Computed values

ThBeB (space group P-6m2) was studied in r2SCAN, where its atomic volume equals 15.6 A^3/atom.
BaAgBi (space group No. 194) was studied in r2SCAN+rVV10, where its atomic volume equals 32.7 A^3/atom. Experimentally, BaAgBi (P63/mmc) has a volume of 32.17 Å³/atom (293 K, diffraction).
Within r2SCAN, Hg2MoO4 (space group C2/c) is found to have an atomic volume of 20.0 A^3/atom.
Within r2SCAN, NaScS2 (space group No. 227) is found to have an atomic volume of 19.9 A^3/atom.
Within vdW-DF3-opt2, ScH (space group No. 129) is found to have an atomic volume of 13.2 A^3/atom.
Nb2CN (space group No. 166) was studied in r2SCAN+rVV10, where its atomic volume equals 11.0 A^3/atom.
Within r2SCAN, BaAg2Au2Sb2 (space group No. 166) is found to have an atomic volume of 24.6 A^3/atom.
NaSnCl3 (space group No. 161) was studied in HSE06, where its atomic volume equals 31.5 A^3/atom.
Within PBE, NbPt3 (space group I4/mmm) is found to have an atomic volume of 15.9 A^3/atom. When NbPt3 (P21/m) is measured, the volume is 15.35 Å³/atom (diffraction).
Mn2AgHg (space group No. 225) was studied in r2SCAN, where its atomic volume equals 17.3 A^3/atom.
Within r2SCAN, LiBF4 (space group No. 63) is found to have an atomic volume of 10.3 A^3/atom. In experiments on LiBF4 (P3121), the volume is 12.67 Å³/atom (200 K, diffraction).
NaTlS (space group P4/nmm) was studied in HSE06, where its atomic volume equals 25.9 A^3/atom.
Na4CaP6O18 (space group No. 15) was studied in r2SCAN, where its atomic volume equals 12.7 A^3/atom. Experiment gives it a volume of 12.81 Å³/atom (293 K, diffraction).
Cu2HgGeS4 (space group No. 82) was studied in r2SCAN, where its atomic volume equals 19.9 A^3/atom. When Cu2HgGeS4 (I-42m) is measured, the volume is 19.84 Å³/atom (diffraction).
Within r2SCAN+rVV10, ThBeSi (space group No. 109) is found to have an atomic volume of 19.1 A^3/atom.
Within r2SCAN, YPO4 (space group No. 88) is found to have an atomic volume of 10.8 A^3/atom. When YPO4 (I41/amd) is measured, the volume is 11.90 Å³/atom (diffraction).
PbBrCl (space group No. 129) was studied in r2SCAN, where its atomic volume equals 28.2 A^3/atom.
Hg3In2Se6 (space group No. 157) was studied in optB86b-vdW, where its atomic volume equals 29.5 A^3/atom.
NaGaTeS (space group Cc) was studied in r2SCAN+rVV10, where its atomic volume equals 26.3 A^3/atom.
Within r2SCAN, Mo2Ir6B (space group No. 164) is found to have an atomic volume of 13.8 A^3/atom.
Within r2SCAN+D4, CuHgSeCl (space group No. 55) is found to have an atomic volume of 23.4 A^3/atom. Measurements on it find a volume of 23.54 Å³/atom (diffraction).
ZnAl7 (space group No. 225) was studied in r2SCAN, where its atomic volume equals 15.7 A^3/atom.
Within r2SCAN+rVV10, Sr2TaN3 (space group Cmc21) is found to have an atomic volume of 16.0 A^3/atom. Measurements on Sr2TaN3 (C2/c) find a volume of 17.68 Å³/atom (diffraction).
Within r2SCAN, Li2PtCd2 (space group No. 166) is found to have an atomic volume of 16.8 A^3/atom.
Within r2SCAN, MgB2O4 (space group P21/c) is found to have an atomic volume of 7.9 A^3/atom.
Within r2SCAN, kiddcreekite (Cu6SnWS8) is found to have an atomic volume of 19.7 A^3/atom.
Within r2SCAN, LiCdGa (space group No. 63) is found to have an atomic volume of 17.6 A^3/atom.
LiTl2InF6 (space group No. 225) was studied in HSE06, where its atomic volume equals 15.4 A^3/atom.
PaRuSn (space group No. 62) was studied in PBEsol, where its atomic volume equals 20.7 A^3/atom.
rock-salt TiC was studied in r2SCAN, where its atomic volume equals 10.1 A^3/atom. In the lab, TiC (Fm-3m) shows a volume of 10.13 Å³/atom (diffraction).
Within r2SCAN+rVV10, NaNi2As2 (space group R-3) is found to have an atomic volume of 19.9 A^3/atom.
Within r2SCAN+rVV10, Ba2Hg (space group No. 139) is found to have an atomic volume of 44.2 A^3/atom. In experiments on Ba2Hg (I4/mmm), the volume is 44.66 Å³/atom (diffraction).